Calculated properties

Experiment gives DyNiSb (F-43m) a volume of 20.92 Å³/atom (diffraction). With r2SCAN, we obtain for DyNiSb in F-43m an atomic volume of 20.9 Å3/atom.